Simulation summary

HSE06 run on Sn2IF3 (P-3m1) finished: computed least direct gap = 3.14 eV, density = 4.25 g/cm³, energy above competing phases = -5 meV/atom
r²SCAN run on Ba2CaGaTe4I (Cmc21) finished: computed least direct gap = 0.84 eV
GGA-PBE run on LiB6C (Amm2) finished: formation energy = -0.25 eV/atom
HSE06 run on CuPS (Pnma) finished: computed band gap = 0.56 eV
r²SCAN run on Cs3CuO3 (Cmcm) finished: density = 4.86 g/cm³, energy above competing phases = 30 meV/atom, cohesive energy = 3.20 eV/atom
GGA-PBE run on V3O5F (Pmn21) finished: bulk modulus = 192 GPa
GGA-PBE run on NaBaPdH3 (P63/mmc) finished: density = 4.55 g/cm³, cohesive energy = 2.67 eV/atom
r2SCAN+rVV10 run on Hg3Te2Se (P31) finished: volume = 29.3 Å³/atom
r²SCAN run on RbMo3O8 (P-3m1) finished: density = 3.84 g/cm³, energy above competing phases = 37 meV/atom, cohesive energy = 5.50 eV/atom
r²SCAN run on Ba2VO3N (Pnma) finished: computed least direct gap = 3.45 eV
r2SCAN+rVV10 run on CsCuZrTe3 (P2/m) finished: formation energy = -0.95 eV/atom
constrained RPA (on r2SCAN's bands without spin) run on TiICl2 (C2/m), bands: r2scan finished: repulsion U in the frontier d bands by constrained RPA = 3.6 eV, Hund's coupling J in the frontier d bands by constrained RPA = 0.39 eV, ratio U/W of the frontier d bands by constrained RPA = 4.24, ratio of the cost of moving an electron between two ions to its orbitals' spread by hopping = 3.24
r²SCAN run on FeNiAs2 (Pmn21) finished: largest atomic moment = 2.04 μB, magnetisation = 0.40 T, size of the spin polarisation at Fermi level = 56 %, lead of parallel spins over the best other order = 24 meV per magnetic atom
r2SCAN+U run on nickel(II) oxide (P63/mmc) finished: volume = 9.2 Å³/atom [lab value: NiO (Fm-3m): volume = 9.12 Å³/atom (diffraction)]
r2SCAN+rVV10 run on Ca4SbPO (P4/nmm) finished: formation energy = -1.83 eV/atom
GGA-PBEsol run on rock-salt europium monoxide finished: PBEsol gap of the bands other than f, at the valence in the Hubbard-I limit = 2.3 eV
r²SCAN run on LiMnH2 (P4/mmm) finished: density = 3.43 g/cm³, energy above competing phases = 132 meV/atom, cohesive energy = 2.50 eV/atom, states at Fermi level = 0.26 per eV per atom
GGA-PBE run on K2Ni(CO3)2 (C2/m) finished: computed band gap = 1.29 eV
HSE06 run on MoSeI (F-43m) finished: computed band gap = 1.72 eV
r2SCAN+U run on K2Ni3O6(O2) (P-1) finished: density = 3.38 g/cm³, states at Fermi level = 0.16 per eV per atom
DD-r2SCANH with spin-orbit coupling run on BaSrAl8Te14 (P1) finished: computed band gap = 2.64 eV
HSE06 run on ArTlTaCl6 (F-43m) finished: computed band gap = 3.83 eV
r²SCAN run on RbAgV2Se4 (R-3m) finished: largest atomic moment = 1.89 μB, magnetisation = 0.00 T, lead of parallel spins over the best other order = 0.0 meV per magnetic atom
r²SCAN run on Sm8Ag31In9 (R3m) (remark: 4f moments left out) finished: magnetic moment = 0.00 μB/atom